DFT results

With B3LYP, we obtain for SnGe3Se4 [C2/m] (+1% biaxial strain in the (001) plane) a calculated E_gap of 0.00 eV.

With DFT-PBEsol, we obtain for Ta3VC2 [P63/mmc] a mean atomic volume of 13.0 A^3/atom.

With DFT-PBEsol, we obtain for cubic AgEuHfWO6 [F-43m, no. 216] (at the lattice parameters of NaEuHfWO6) a max. atomic spin moment ms of 6.710 μB.

Calculations on rhombohedral LaBiAl2O6 [R32, no. 155] ((0001) plane strained biaxially by +0.75%) with DFT-PBE yield a reciprocal of the direction-averaged inverse hole effective mass of 1.787 m₀, a ΔE vs. the undeformed cell of 1.407 meV atom⁻¹ and an average in-plane normal stress (+ tensile, − compressive) of 3.013 GPa.

Calculations on wurtzite aluminium nitride [P63mc, no. 186] ((0001) plane strained biaxially by -1.5%) with LAK yield a ΔE vs. the undeformed cell of 7.769 meV atom⁻¹ and an average in-plane normal stress (+ tensile, − compressive) of -7.983 GPa.

Calculations on tetragonal Li4AgBr5 [I4/mmm, no. 139] (under 0.5 GPa) with B3LYP yield a calculated direct gap Eg,dir of 5.013 eV.

Calculations on tetragonal CdHg4S5 [I-4m2, no. 119] with DFT (LDA) yield a mean atomic volume of 24.7 A^3/atom.

With PET-OMat-S (machine-learned potential), we obtain for trigonal HfTa5C6 [P-3m1, no. 164] an E_f of -0.72 eV/atom.

With HSE06@PBE, we obtain for monoclinic lanthanum lutetium oxide (LaLuO3) [P21/m, no. 11] ((001) plane strained biaxially by +2%) a calculated direct gap Eg,dir of 6.189 eV. In experiments on LaLuO3 (Pnma), the optical gap is 5.6 eV (at an unstated temperature, on a single crystal).

With DFT-PBEsol, we obtain for delafossite CuRhO2 ([0001]–[1-100] shear strain: +0.75%) a mean distance to the closest neighbouring atom of 1.879 Å, a distance from oxygen to the closest atom in its first coordination shell of 1.827 Å and a longest O bond length in the first coordination shell of 2.035 Å.

With DFT-PBEsol, we obtain for Lu2YAlO6 [I4/m] a D_calc of 7.911 g/cm^3, a mean distance to the closest neighbouring atom of 1.983 Å, a unit-cell edge length a of 5.517 Å, a cell length c of 7.750 Å and a mean distance d_avg of the 6 nearest atoms from the Y site of 2.159 Å.

With DFT-PBE, we obtain for BaPSe3 [P21/c] a calculated direct gap Eg,dir of 2.152 eV.